First-principles data

LDA run on trigonal Ti₄SnS₅Se₅ (space group P3m1) finished: calculated band gap = 0.00 eV
LDA run on monoclinic Hf₂ZrTe₃S₂Se (space group Cm) (remark: doubtful: it includes the strain energy of another functional's geometry) finished: energy of mixing from Hf2ZrS5Se and Hf2ZrTe5Se in the Cm structure = 8.440 meV/atom
r²SCAN run on tetragonal Ti₈Si₅C (space group I4̄) finished: volume = 14.7 Å³/atom
LAK run on rhombohedral perovskite KNbO₃ finished: volume = 13.6 Å³/atom; vs experimental value: KNbO3 (P4mm): volume 12.98 Å³/atom (diffraction)
PET-OMAD-S (machine-learned potential) run on ScHf4 (space group I4/m) finished: shear modulus (Hill average) = 35.66 GPa, Young's modulus (Hill average) = 95.65 GPa, elastic constant C11 = 135.1 GPa, elastic constant C12 = 77.42 GPa, elastic constant C13 = 88.75 GPa, elastic constant C33 = 123.4 GPa
rVV10 run on tetragonal intermetallic Ta₂Co (space group I4/mcm) finished: volume = 15.9 Å³/atom; vs experimental value: volume 15.49 Å³/atom (diffraction)
PET-OMAD-S (machine-learned potential) run on TaZrMo2P4 (space group Pmm2) finished: lowest optical phonon at the zone centre (negative if imaginary) = 114.4 cm⁻¹
r²SCAN+D3(BJ)-ATM run on KScTeSe (space group P1) (remark: doubtful) finished: mean electron effective mass = 0.72 m_e
r²SCAN run on rhombohedral intermetallic MgMn₃AuSn (space group R3m) (remark: not the ground state; doubtful: the cell and its end members may not have kept one structure) finished: energy of mixing from MgMn4Sn and MgAu4Sn in the F-43m structure = 117.5 meV/atom
HSE run on tetragonal intermetallic Mg₂ZrIn (space group P4/mmm) finished: calculated band gap = 0.00 eV
r²SCAN run on Cd2SeS (space group P-4m2), 3 + 3 superlattice finished: volume = 27.1 Å³/atom
r²SCAN run on ZrAgZn (space group P-6m2) finished: volume = 17.7 Å³/atom